DFT results

Na₃TaNb₂O₉ (No. 164), +1% biaxial strain parallel to (0001) | vdW-DF-C09 | calculated E_gap 1.6 eV
RuIr (No. 187) | r²SCAN+rVV10 | calculated E_gap 0.0 eV
Ba₂LaSbO₆ (No. 148) | hybrid DFT (HSE06) | calculated E_gap 5.5 eV
pyrite-type MgF₂, at p = 20 GPa | GW (G₀W₀@PBEsol) | calculated E_gap 12.5 eV [measured: MgF2 (P42/mnm) at ambient pressure: band gap 12.4 eV (reflectance)]
GaAl₅P₃As₃ (No. 156), -1% biaxial strain parallel to (0001) | PBE0@PBE | calculated E_gap 2.6 eV
polydymite (Ni₃S₄) | RPBE | calculated E_gap 0.0 eV
MgZnO₂ (No. 6), (010) in-plane biaxial strain of +2%, no out-of-plane cell relaxation | HSE06@PBE | calculated E_gap 3.4 eV [measured: MgZnO2 (alloy, P63mc): band gap 4.5 eV (film)]
SnSiO₄ (No. 65), shear strain of +5.4% between the [100] and [001] directions | DFT (PBEsol) | calculated E_gap 2.1 eV
zircon-type ScPO₄ (No. 141), (001) in-plane biaxial strain of +1%, no out-of-plane cell relaxation | hybrid DFT (HSE06) | calculated E_gap 6.6 eV [measured: unstrained ScPO4 (I41/amd): optical gap 7.5 eV (powder, exciton peak in VUV luminescence excitation spectrum)]
PtAgCu₄ (No. 6), at the lattice parameters of NiAgCu₄ | DFT (PBE) | calculated E_gap 0.0 eV
CaZrAg₂Pb₂ (No. 189), at p = 6 GPa | DFT (PBE) | calculated E_gap 0.0 eV
CaMgOS (No. 160), at p = 5 GPa | DFT (PBE) | calculated E_gap 2.4 eV
AgYTe₂ (No. 115), at p = 1 GPa | DFT (PBE) | calculated E_gap 1.5 eV
wurtzite CdS | HSE06@PBE | calculated E_gap 2.1 eV [measured: band gap 2.42 eV (wurtzite, at Γ)]
cubic double perovskite ScPb₂SbO₆ | hybrid DFT (HSE06) | calculated E_gap 3.9 eV
TlVO3 (Pbcm) | hybrid DFT (HSE06) | calculated E_gap 3.9 eV
CuAu-I ordered GaInAs₂, +0.5% biaxial strain parallel to (001) | r²SCAN0 | calculated E_gap 1.6 eV [measured: Ga0.5In0.5As (alloy, F-43m): band gap 0.72 eV (polycrystal, 300 K, direct, n = 5e16 to 2.5e18 cm-3, photoconductivity)]
InGa₆AlN₈ (No. 6), -1% biaxial strain parallel to (010) | HSE06@PBE | calculated E_gap 2.9 eV
ilmenite-type MgSnO₃ (No. 148) | DFT (LDA) | calculated E_gap 2.7 eV [measured: MgSnO3 (phase not stated): optical gap 3.38 eV (film, direct allowed, spray-deposited from 1:1 Mg:Sn solution, annealed at 500 C, Tauc plot)]
M'-YTaO₄, at p = 5 GPa | BLYP | calculated E_gap 3.9 eV [measured: YTaO4 (P2/c) at ambient pressure: band gap 5.1 eV (powder, absorption edge and luminescence excitation)]
CdI₂, isolated sheet | hybrid DFT (HSE06) | calculated E_gap 3.5 eV
Al₂PAs (No. 160), -0.5% strain applied along the [11̄00] axis | PBE+D4 | calculated E_gap 1.4 eV
BiSbSeTe₂ (No. 160) | HSE06@PBE (remark: doubtful: the gap is so narrow that the bands may be crossed or inverted) | calculated E_gap 0.0 eV
ScZnInO₄ (No. 160), -2.4% strain applied along the [112̄0] axis | PBE0 | calculated E_gap 4.2 eV
Ga₆AlAs₇ (No. 160), uniaxially strained by +3% along [11̄00], zero transverse strain | DFT (LDA) | calculated E_gap 0.2 eV
LaYAl₂O₆ (No. 44) | GW (G₀W₀@PBE) | calculated E_gap 6.1 eV
BaTaO₃ (No. 221), -2% biaxial strain parallel to (111) | r²SCAN+rVV10 | calculated E_gap 0.0 eV
NbVN₂ (No. 59) | vdW-DF-cx | calculated E_gap 0.0 eV
Cd2SeTe (P3m1), -1% biaxial strain in the (11-20) plane | DFT (r2SCAN) | calculated E_gap 0.7 eV
thortveitite-type Cu₂P₂O₇, at the lattice parameters of Mn₂P₂O₇ | DFT (r2SCAN) | calculated E_gap 0.0 eV
SnHgSTe (Pmm2) | hybrid DFT (HSE06) | calculated E_gap 0.0 eV
Zn₆SSe₃Te₂ (No. 156), at p = 3 GPa | PW91 | calculated E_gap 0.4 eV